r²SCAN predicts that Pt3TeSSe4 (#8) has an electronic density of states near the Fermi level (within about 0.4 eV) of 0.230 states/eV per atom.
BLYP predicts that ZnPdPtSc (#119) has a calculated band gap of 0.00 eV.
r²SCAN gives CuAuNa2Se2 (#12) a formation enthalpy of -0.67 eV atom⁻¹.
PET-OMAD-S (machine-learned potential) gives In3NPAs (#44) a volume per atom of 22.5 Å3/atom.
PBEsol gives InKTe2 (#140) a volume per atom of 33.2 Å3/atom. When it is measured, the volume is 33.78 Å³/atom (296 K, diffraction).
PET-MAD-S 1.6+D3(BJ) (machine-learned potential) predicts that AuRbS2 (#127) has a Voigt–Reuss–Hill shear modulus of 16.79 GPa, a Young's modulus (Voigt–Reuss–Hill average) of 42.74 GPa, a C11 of 46.18 GPa, a C12 of 13.86 GPa, a C13 of 15.32 GPa and a C33 of 128.0 GPa.
MACE-MPA-0 (machine-learned potential) predicts that Pt2Ni3 (R-3m) has a formation enthalpy of -0.01 eV atom⁻¹.
HSE06 gives Ga7P2As3Sb2 (R3m) a calculated smallest valence-to-conduction band gap at the same k-point of 0.343 eV and an orientationally averaged effective hole mass (harmonic average) of 0.157 m0.
PBEsol predicts that IrBa2O3 (#71) has an electronic density of states near the Fermi level (within about 0.2 eV) of 0.256 states/eV per atom, a Voigt–Reuss–Hill shear modulus of 52.71 GPa, a Young's modulus (Voigt–Reuss–Hill average) of 136.7 GPa, a VRH Poisson's ratio of 0.297, a longitudinal sound speed in the polycrystalline material of 4.656 km/s and a S-wave velocity of the polycrystalline material of 2.503 km/s.
SCAN0 gives Al4P3As (#38) (-3% biaxial strain parallel to (010)) a calculated smallest valence-to-conduction band gap at the same k-point of 2.520 eV.
HSE06 gives AlGaAsSb (#25) a calculated smallest valence-to-conduction band gap at the same k-point of 0.992 eV.
PBEsol predicts that PbK2STe (#11) has a S-wave velocity of the polycrystalline material of 1.332 km/s and an elastic Debye temperature θD of 131.6 K.
vdW-DF2 gives B19 IrMo (#51) (+2% biaxial strain parallel to (001)) a volume per atom of 16.6 Å3/atom. As measured, unstrained IrMo (Pmma) has a volume of 14.64 Å³/atom (diffraction).
PET-MAD-S 1.6 (machine-learned potential) predicts that InNaMg2Se4 (#8) (remark: without LO-TO splitting) has a maximum zone-center phonon frequency (no LO-TO splitting) of 302 cm⁻¹.
HSE06 gives GaSc2YN4 (#6) (fixed YIn2GaN4 cell) a calculated band gap of 3.26 eV.
HSE06 predicts that ZnPb2SnSeTe3 (#6) has a formation enthalpy of -0.41 eV atom⁻¹.